formula, symmetry, case, lab value, method, remark, computed band-gap energy [eV]
trigonal MnBr2, No. 164, -, "MnBr2 (P-3m1): band gap = 4.4 eV (film, 1 layer, 1.7 K, scanning tunnelling spectroscopy)", LDA, not the ground state, 1.4
monoclinic Ga2AlBN4, No. 6, "-3% (001) biaxial strain, out-of-plane dimension fixed", -, HSE06@PBE, -, 3.6
cubic Ni2AlGe, No. 225, keeping the Ni2MnGe lattice, -, PBE, -, 0.0
La3Al3N2O6, Cm, -3% uniaxial strain along [010], -, PBEsol, -, 2.5
CaFeOS, Cmc21, at 8 GPa, "CaFeOS (polar hexagonal layered, CaZnOS type, P63mc) at ambient pressure: band gap = 1.43 eV (powder, diffuse reflectance UV-visible spectroscopy)", revTPSS, doubtful: so small a gap may close between the k-points, 0.0
MgTe, Fm-3m, -, MgTe (phase not stated): band gap = 3.5 eV (approximate), GW (G0W0@PBE), -, 1.2
hexagonal ordered In0.5Ga0.5Se, No. 186, -, -, PBE+D3(BJ), -, 0.4
tetragonal CuGeO2, No. 129, -, -, HSEsol, -, 0.0
orthorhombic In4NP3, No. 38, -, -, LDA, -, 0.0
SnC7, P-43m, -, -, GW (G0W0@PBEsol), -, 2.4
tetragonal CuSe, No. 129, "+2.4% (001) biaxial strain, out-of-plane dimension fixed", -, LDA, -, 0.0
GaBAsSb, R3m, -, -, SCAN, -, 0.0
orthorhombic BaCaSn2O6, No. 38, keeping the BaCaTi2O6 lattice, -, HSE03, -, 4.2
rhombohedral InSb3Se6, No. 160, -, -, r2SCAN, -, 0.2
tetragonal La2TiGaO6, No. 123, at 15 gigapascals, -, PBEsol, -, 0.0
MoTe2, -, "freestanding sheet, in-plane uniaxial ε = +1.6%, ⊥ shortest lattice translation, other dimensions kept constant", -, r2SCAN, -, 1.1
orthorhombic LaOH, No. 70, -, -, HSE06, -, 3.2
rhombohedral Mg2CdZn5O8, No. 160, -, -, PBEsol, -, 0.3
monoclinic ordered HfSe0.75S1.25, No. 8, "ordered, space group Cm, 58% unlike pairs", -, HSE06, -, 1.2
rhombohedral ordered Ga0.2Al0.8P, No. 160, ε_biax = +3% in the (0001) plane, -, PBE, -, 1.4
hexagonal Cs6NiCdO2, No. 187, ε_biax = -1% in the (10-10) plane, -, PBE, -, 0.0
InGaAl2O6, R3, "-3.6% biaxial strain in the (10-10) plane, other dimensions held", -, HSE06@PBE, -, 5.6
YLuSi2O7, C2, "+1.6% biaxial strain in the (001) plane, other dimensions held", -, HSE06@PBE, -, 6.3
orthorhombic Pb3CdSn2Te6, No. 38, ε_biax = -3% in the (100) plane, -, revTPSS, -, 0.0
GaScAl2O6, R3, -0.8% biaxial strain in the (11-20) plane, -, PBE, -, 4.5
tetragonal HfO2, -, "+1% [001] uniaxial strain, lateral dimensions fixed", unstrained HfO2 (phase not stated): band gap = 5.8 eV (approximate), HSE06@PBE, -, 6.5
trigonal In2Ga6Te3Se5, No. 156, -, -, HSE06@PBE, -, 1.1
monoclinic ZrTiSe2Te2, No. 10, ε_biax = -2.4% in the (001) plane, -, PBE+D3(BJ), -, 0.0
trigonal PbZnSe2, No. 156, at 4 gigapascals, -, PBE0@PBE, -, 1.5
orthorhombic SnBi2Se2S, No. 44, "+1% [010] uniaxial strain, lateral dimensions fixed", -, PBE, -, 0.0
rhombohedral ordered MnS0.5Te0.5, No. 160, sheared by +0.75% between the [0001] and [11-20] axes, -, revTPSS, -, 0.0
tetragonal YTaO4, No. 115, -, YTaO4 (phase not stated): optical gap = 5.2 eV (luminescence excitation spectrum), HSE06@PBE, -, 4.4